Simulation summary

[PET-OMAD-S (machine-learned potential)] wurtzite InSb, ε_biax = +2% in the (0001) plane (remark: without LO-TO splitting): highest Γ-point phonon frequency = 166 cm-1 [experiment: unstrained InSb (zinc blende, F-43m): highest zone-centre phonon 180 cm⁻¹ (Raman spectroscopy)]
[PBE] Mo (Im-3m): cell volume per atom = 15.8 A^3/atom [experiment: volume 15.58 Å³/atom (diffraction)]
[r2SCAN] Sr2HfTiO6 (P4/mmm), -1.5% biaxial strain in the (100) plane: electron effective mass m* = 0.66 m_e
[r2SCAN] Al2CO (P-6m2), pressurized to 3 GPa: frequency of the lowest Γ-point optical mode (negative values denote imaginary frequencies) = 330.8 cm-1
[PBEsol] In2S3 (P6_1), lattice parameters set to In2Se3 values: calculated minimum direct energy gap = 1.659 eV [experiment: unstrained In2S3 (β, tetragonal, spinel type, I41/amd): smallest direct gap 2.03 eV]
[PBE] InAgPdCo (F-43m), pressurized to 4 GPa: cell volume per atom = 15.9 A^3/atom
[r2SCAN] WC (P6_3mc): frequency of the lowest Γ-point optical mode (negative values denote imaginary frequencies) = 37.36 cm-1
[LDA] TiVO4 (Cmmm) (remark: doubtful: it includes the strain energy of another functional's geometry): ΔE_f = -3.05 eV/atom